DFT results

DFT (PBEsol) predicts that monoclinic ordered Ge₀.₇₅Si₀.₂₅O₂ (#3) (-0.75% (100) biaxial strain) has an atomic volume of 8.8 Å3/atom.

DFT (LDA) predicts that alpha-pentatantalum trisilicide has an atomic volume of 15.4 Å3/atom. In experiments on it, the volume is 15.76 Å³/atom (diffraction).

MACE-MPA-0+D3(BJ) (machine-learned potential) predicts that ZnMgFeH6 (F-43m) has an atomic volume of 6.7 Å3/atom.

DFT (LDA) predicts that trigonal SnTaZrS₆ (#156) (under 4 GPa) has an atomic volume of 18.7 Å3/atom.